r2SCAN meta-GGA run on ScCu2InO4 in C2/m, -0.75% uniaxial strain along [001] finished: volume = 13 Å^3/atom
MACE-MPA-0 (machine-learned potential) run on Sr2Cu3O4I2 in I4/mmm finished: volume = 20 Å^3/atom
r2SCAN meta-GGA run on Cs2AuAlI6 in P4/mmm finished: volume = 40 Å^3/atom
r2SCAN meta-GGA run on TaNSe in P2_1/c finished: volume = 15 Å^3/atom
PBE+U run on InCrO3 in R3c finished: volume = 12 Å^3/atom
r2SCAN+SOC run on B4Ge in R-3m finished: volume = 10 Å^3/atom
GFN1-xTB (tight binding) run on W2Mo2S3Se5 in P3m1, -2% biaxial strain in the (0001) plane finished: volume = 18 Å^3/atom
DFT (PBEsol) run on sellaite (magnesium fluoride) finished: volume = 11 Å^3/atom [measured: volume 10.87 Å³/atom (diffraction)]
DFT-LDA run on AlSn in P-6m2, -3% uniaxial strain along [0001] finished: volume = 23 Å^3/atom
DFT-LDA run on CrNbN2 in R-3m finished: volume = 9 Å^3/atom
r2SCAN+rVV10 run on h-BN in P63/mmc, -1.5% biaxial strain in the (0001) plane finished: volume = 9 Å^3/atom [measured: unstrained BN (P63/mmc): volume 9.04 Å³/atom (diffraction)]
r2SCAN meta-GGA run on TaNbSb2 in Imm2 finished: volume = 21 Å^3/atom